Simulation summary

Hf2ZrSe6 (space group P-3m1), S at the Se position (site 2 of 3), site fraction 1/24 by PBE+D3(BJ) => lattice constant a 3.727 Å, lattice constant c 18.14 Å, mean distance from the doped site to its 3 nearest neighbours 2.553 Å, change in volume per atom -0.394 %
rock-salt CaO (space group Fm-3m) by LDA => lattice constant a 4.719 Å, density 3.544 g/cm³, mean distance to the nearest neighbour 2.360 Å, shortest distance between two atoms 2.360 Å [observed: a = 4.81 Å (cubic, powder, 298 K, X-ray diffraction), density 3.3 g/cm³ (lime, cubic)]
zinc-blende GaBi (space group F-43m), Ti substituting for Ga, 1 in 16 by PBE => lattice constant a 6.458 Å, mean distance from the doped site to its 4 nearest neighbours 2.788 Å, change in volume per atom 0.265 %
Sc3InAl2N6 (space group C2/m) by PBEsol => lattice constant a 13.41 Å, lattice constant b 3.118 Å, lattice constant c 6.177 Å, density 5.099 g/cm³, mean distance to the nearest neighbour 2.115 Å, mean distance from In to its 6 nearest neighbours 2.244 Å
Ga3AlP4 (space group P3m1) by PBEsol => lattice constant a 3.839 Å, lattice constant c 12.65 Å
Rb3Cl2Br (space group P-6m2), S at the Br position, site fraction 1/4 by PBE => lattice constant a 4.645 Å, lattice constant c 12.56 Å, mean distance from the doped site to its 6 nearest neighbours 3.441 Å, change in volume per atom -0.622 %
CsFeS2 (space group Imm2), P at the S position (6-fold site), site fraction 1/16 by r2SCAN => lattice constant a 7.210 Å, lattice constant b 12.05 Å, lattice constant c 5.454 Å, mean distance from the doped site to its 2 nearest neighbours 2.176 Å, change in volume per atom -0.077 %
SbNbS4 (space group P3m1), Ti at the Nb position, site fraction 1/4 by PBE+D3(BJ) => lattice constant a 3.504 Å, lattice constant c 11.68 Å, mean distance from the doped site to its 6 nearest neighbours 2.468 Å, change in volume per atom -0.047 %
1T-platinum diselenide (space group P-3m1) by PBE+D3(BJ) => lattice constant a 3.773 Å, lattice constant c 4.793 Å, density 9.919 g/cm³, mean distance to the nearest neighbour 2.527 Å, mean spacing of the layers 4.793 Å [observed: a = 3.732, c = 5.072 Å (CdI2 type), density 9.53 g/cm³]
Mn2BiAs (space group P-6m2) by PBEsol => lattice constant a 3.791 Å, lattice constant c 5.827 Å, density 9.015 g/cm³, mean distance to the nearest neighbour 2.581 Å, shortest distance between two atoms 2.528 Å
ZrTi3N4 (space group C2/m), Pb substituting for Ti (site 1 of 2), 16.7% Pb by PBEsol => lattice constant a 10.22 Å, lattice constant b 3.163 Å, lattice constant c 5.501 Å, mean distance from the doped site to its 6 nearest neighbours 2.398 Å, change in volume per atom 9.880 %
K3TaO8 (space group I-42m) by PBEsol => lattice constant a 6.775 Å, lattice constant c 7.774 Å [observed: a = 6.8 Å (powder X-ray diffraction)]
Sc2Ge2S5, Br at the S position (next to 3 Sc) in a sheet, site fraction 1/20 by PBEsol => lattice constant a 3.739 Å, height between the outermost atoms 12.26 Å, mean distance from the doped site to its 3 nearest neighbours 2.727 Å, change in area per atom 0.549 %
1T-HfSe2 (space group P-3m1) by PBE+D3(BJ) => lattice constant a 3.715 Å, lattice constant c 6.078 Å, density 7.689 g/cm³, mean distance to the nearest neighbour 2.666 Å, mean spacing of the layers 6.078 Å [observed: a = 3.748, c = 6.159 Å (octahedral coordination), density 7.46 g/cm³]
ordered Hf0.75Ti0.25S2 (space group P2/m) by r2SCAN+D3(BJ) => lattice constant a 6.183 Å, lattice constant b 3.574 Å, lattice constant c 11.63 Å
ordered NaLiTe0.5Se0.5 (space group R3m), Zn at the Na position (next to 6 Li, 1 Se and 3 Te), x_Zn = 7.14% by PBEsol => lattice constant a 4.688 Å, lattice constant c 23.16 Å, mean distance from the doped site to its 10 nearest neighbours 3.088 Å, change in volume per atom -0.905 %